Crystal	Symmetry	System	Functional	Remark	Net moment [μB per atom]	measured
CoNiAl2	Cmcm	(001) surface, 8.2 Å film	PBE	-	0.00	-
Fe3Ge(111) surface	No. 221	film thickness 8.3 Å	LDA	-	1.70	-
antiferrodistortive EuTiO3	-	-	LDA	-	1.36	saturation moment per atom = 1.346 μB (perovskite, slightly tetragonal at low temperature, powder, SQUID magnetometry)
Pt2Co3Ni3	No. 12	-	LDA	doubtful	0.97	-
OsFe3B4	No. 6	-	MS2	-	0.64	-
MnFePtGa(110) surface	No. 216	film thickness 4.2 Å	PBEsol	-	1.71	-
NaMnP(100) surface	No. 129	film thickness 11.1 Å	PBE	-	0.58	-
FeNiB2(010) surface	No. 38	film thickness 4.4 Å	PBE	-	0.43	-